Calculated properties

We ran GFN1-xTB (tight binding) on PbSi5C2Ge4 (space group Pm) and found that its volume is 19.8 Å³/atom.

We ran MACE-MPA-0+D3(BJ) (machine-learned potential) on VAsO₅ (vanadyl arsenate) (space group P-1, triclinic) (+1% (001) biaxial strain) and found that its volume is 16.1 Å³/atom. When unstrained VAsO5 (P21/c) is measured, the volume is 11.92 Å³/atom (298 K, diffraction).

When ordered Hf₀.₅Zr₀.₅S₂ (space group I-4m2, tetragonal) is calculated with PET-OMat-S (machine-learned potential), the volume is 24.2 Å³/atom.

When TiHfO4 (space group F-43m) (+1% biaxial strain in the (001) plane) is calculated with LDA, the volume is 26.4 Å³/atom.

We ran GGA-PBEsol on VTa₂NbS₈ (space group Pmmm, orthorhombic) (-1% (001) biaxial strain) and found that its volume is 18.8 Å³/atom.

When ScAl5N6 (space group R32) is calculated with GGA-PBE, the volume is 10.6 Å³/atom.

When PdNi (space group R-3m, rhombohedral) (+1% (0001) biaxial strain) is calculated with MACE-MPA-0 (machine-learned potential), the volume is 13.6 Å³/atom.

We ran MACE-MPA-0+D3(BJ) (machine-learned potential) on Ti₃AlN (space group Pm-3m, cubic) (-1.5% [110] uniaxial strain) and found that its volume is 13.5 Å³/atom.